First-principles data

As measured, RuSi (P213) has a band gap of 0.31 eV (activated resistivity). According to HSE, FeSi-type ruthenium monosilicide (P2₁3) (remark: doubtful: the step to a band edge, which was taken from another method's bands, may not hold here) has a theoretical band gap of 0.68 eV.

According to rSCAN, VFePd3Ni3 (P-4m2) has a theoretical band gap of 0.00 eV.

Experimentally, bulk AgInTe2 (I-42d) has a band gap of 1.0 eV (approximate). According to HSE06@PBE, the (110) surface plane of chalcopyrite silver indium telluride (film 6.8 angstroms in thickness) has a theoretical band gap of 1.63 eV.

At the GGA-PBEsol level, yttrium scandium boride (YScB₄) (Pmmm) shows a theoretical band gap of 0.00 eV.

At the GW (G0W0 from PBEsol) level, Ga₄As₂BrCl (Pm) shows a theoretical band gap of 1.31 eV.

According to PBE+D3(BJ), the (110) surface plane of zinc-blende SnGe (film thickness: 6.5 Å, termination: H) has a theoretical band gap of 0.96 eV.

At the DFT-LDA level, Sn2PtS3Se3 (Cm) shows a theoretical band gap of 0.44 eV.

According to HSE06@PBE, the (110) surface plane of GeSi₃ (Cmcm) (film thickness: 12.7 Å, termination: H) has a theoretical band gap of 1.50 eV.